Calculated properties

## Ga5PAs2Sb2 (space group P1), neutral As vacancy (site 1 of 2), 30-atom cell
DFT (r2SCAN) results
theoretical energy separation between the highest filled and lowest empty states: 0.000 eV

## AlC3Ti2W2 (space group P63mc)
TPSS results
DOS near EF (about ±0.4 eV): 0.290 states/eV per atom

## Fe4Nb3P4Zr (space group Pm)
MACE-MPA-0 (machine-learned potential) results
polycrystalline transverse sound velocity: 4.020 km s⁻¹
Debye temperature from elastic wave velocities: 566.7 K

## Co4CuTi5 (space group P4/mmm)
PET-OMat-S (machine-learned potential) results
C44: 57.57 GPa
polycrystalline Poisson's ratio ν (Hill average): 0.354
longitudinal sound speed in the polycrystalline material: 5.619 km s⁻¹
polycrystalline transverse sound velocity: 2.675 km s⁻¹
Debye temperature from elastic wave velocities: 376.3 K

## ordered SnS1.2Se0.8 (space group P-3m1), neutral missing Se atom (site 2 of 2), 45-atom supercell, referenced to the pure elements
r2SCAN+D3(BJ) results
defect formation enthalpy ΔHf: 1.53 eV

## SbScSeTe2 (space group C2/m)
HSE06+D3 results
V/N: 30.1 Å³ per atom

## ZrPd2In (space group Fm-3m)
DFT (r2SCAN) results
a-axis lattice constant: 6.581 Å
calculated density: 9.763 g/cm^3
avg. NN distance rNN: 2.849 Å
minimum interatomic distance: 2.849 Å
experiment: a = 6.553 Å (polycrystal, powder X-ray diffraction)

## CrNa2ScSe4 (space group P2/m), neutral missing Na atom (site 1 of 2), 32-atom supercell, referenced to the pure elements
DFT (PBEsol) results
defect formation enthalpy ΔHf: 2.10 eV

## TeZn (space group P6422)
DFT (r2SCAN) results
a-axis lattice constant: 4.297 Å
cell parameter along the c axis: 9.723 Å

## CI6Si2Y6 (space group C2/m)
r2SCAN+D3(BJ) results
calculated density: 4.935 g/cm^3
avg. NN distance rNN: 2.844 Å
a-axis lattice constant: 7.095 Å
b: 12.29 Å
cell parameter along the c axis: 10.78 Å
interaxial angle β in the conventional cell: 102.7 degrees

## Mg2InN (space group P63/mmc), (11-20) surface, 6.4 Å film
DFT (r2SCAN) results
remark: doubtful: the cells may differ in a second way, such as a distortion that only some of them made, so their differences needn't come from the stated change
DOS near EF (about ±0.2 eV): 0.239 states/eV per atom

## BiPTi2 (space group P63/mmc), (11-20) facet, 5.4 Å thick
DFT (PBEsol) results
surface energy γ: 1.59 J/m²

## TaVMoC2 (space group R3m), neutral V-on-Mo antisite, 35-atom cell, from the pure elements
hybrid DFT (HSE06) results
remark: doubtful: it includes the strain energy of another functional's geometry
defect formation enthalpy ΔHf: -0.86 eV

## Ga4La2ScZn3 (space group C222)
DFT (r2SCAN) results
DOS near EF (about ±0.4 eV): 0.374 states/eV per atom

## CoCu2Zr (space group I4/mmm)
DFT-LDA results
DOS near EF (about ±0.4 eV): 0.366 states/eV per atom

## GeK2MgS4 (space group I-42m), (100) facet, 11.4 Å thick
DFT (PBEsol) results
conduction band minimum below the vacuum level: 3.25 eV

## ordered Ba0.75Ca0.25Mg (space group P4/mmm), Mg-site In (9-fold site), sublattice concentration 1/16
DFT (r2SCAN) results
energy of substitution: -1.08 eV

## ordered CdS0.25Se0.75 (space group Amm2), neutral missing Cd atom (next to 4 Se), 32-site supercell
DFT (PBEsol) results
theoretical maximum gap around the Fermi energy: 0.628 eV
theoretical energy separation between the highest filled and lowest empty states: 0.000 eV

## Mg4ScZn5 (space group P4/mmm), (101) facet, 12.8 Å thick
GAM results
remark: doubtful: it includes the strain energy of another functional's geometry
surface energy γ: 1.26 J/m²

## Al3Ge2MnY3 (space group P-62m), (10-10) facet, 11.9 Å thick
hybrid DFT (HSE06) results
remark: not the ground state
DOS near EF (about ±0.2 eV): 0.338 states/eV per atom
spin polarisation of the electronic states near the Fermi level: -35.00 %
maximum site-projected spin moment: 3.757 μB

## AgAl3Cu4 (space group P3m1), (11-20) facet, 4.1 Å thick
hybrid DFT (HSE06) results
theoretical band gap: 0.00 eV

## CoMn6NiP8 (space group Cm)
hybrid DFT (HSE06) results
DOS near EF (about ±0.4 eV): 0.236 states/eV per atom

## Nb3W (space group R-3m), (0001) facet, 5.6 Å thick
r2SCAN+SOC results
WF: 3.60 eV

## GeMgMn (space group P4/nmm), (100) facet, 7.7 Å thick
DFT (PBEsol) results
net spin moment: 0.75 μB/atom

## Sb2Te3 (space group P-3m1), two-dimensional structure, 1 layer thick
HSE06+D3 results
cleavage energy Ecl: 0.23 J/m²

## Si10VW4 (space group Fmmm), (001) facet, 11.3 Å thick
r2SCAN+SOC results
remark: doubtful: it includes the strain energy of another functional's geometry
surface energy γ: 2.43 J/m²

## CGaTa2 MAX phase (space group P63/mmc), Ta-site Re, sublattice concentration 1/16
DFT (PBEsol) results
DOS near EF (about ±0.4 eV): 0.371 states/eV per atom

## InS2SbSe (space group P21/m)
HSE06+D3 results
V/N: 27.1 Å³ per atom

## N5Sn2Ti3 (space group C2/m), (100) facet, 20.0 Å thick
DFT (PBEsol) results
DOS near EF (about ±0.2 eV): 0.256 states/eV per atom

## AlGaI2S2 (space group Pc)
rVV10 results
electron effective mass m*: 0.31 mₑ

## ordered RbI0.25Cl1.75 (space group Amm2)
r2SCAN+rVV10 results
V/N: 36.3 Å³ per atom

## Fe2Co2Pd4AsP3 (space group Fmm2)
DFT (PBEsol) results
DOS near EF (about ±0.4 eV): 0.682 states/eV per atom
Hill shear modulus: 62.12 GPa
E_VRH: 169.1 GPa
highest zone-center phonon frequency of the computed cell: 446.4 cm^-1
FeCoPd2P2–FeCoPd2As2 mixing energy (P-4m2 endmembers as reference): 6.060 meV atom⁻¹
polycrystalline Poisson's ratio ν (Hill average): 0.361